First-principles data

Measurements on Zn2La (Imma) find a volume of 23.00 Å³/atom (diffraction). PBEsol predicts that Zn2La in P6/mmm has a volume of 21.4 A^3/atom.
LDA gives SnNi2Ag in Pmm2 a DOS within ~0.4 eV of EF of 0.644 states/eV per atom.
PBE gives LaGdPt2Bi2 in P-4m2 (1 + 1 superlattice) a largest on-site spin moment of 6.804 Bohr magnetons.
PBEsol0 gives HgCd3SeSTe2 in P3m1 (superlattice period 1 + 1) a calculated E_gap of 0.87 eV.
HSE06 gives a nanosheet of boron phosphide (2L, parallel orientation, B eclipsing B) an E_vac − E_VBM of 5.13 eV.
LDA predicts that a nanosheet of SnSeTe (2L, parallel orientation, Te eclipsing Te) has a DOS within ~0.2 eV of EF of 0.334 states/eV per atom.
PBEsol gives a nanosheet of niobium disulfide (2L, parallel orientation, S eclipsing S) a DOS within ~0.2 eV of EF of 0.831 states/eV per atom.
PBE predicts that TiVGe2Si2 in F222 (1 + 1 superlattice) has a mean nearest-neighbour (NN) distance of vanadium for a coordination number of 10 of 2.698 Å.
LDA predicts that PdNiGeSi in Pm (superlattice period 2 + 2) (remark: doubtful: it includes the strain energy of another functional's geometry) has a formation energy of -0.47 eV/atom.
rev-vdW-DF2 gives Be4IBr6Cl in Pm (superlattice period 1 + 1) a formation energy of -1.24 eV/atom.
HSE06 gives Cd4TeSSe2 in P3m1 (superlattice period 1 + 1) a calculated E_gap of 0.65 eV.
LDA predicts that InAuB2C2 in P-3m1 (remark: doubtful: it includes the strain energy of another functional's geometry) has a formation energy of 0.54 eV/atom.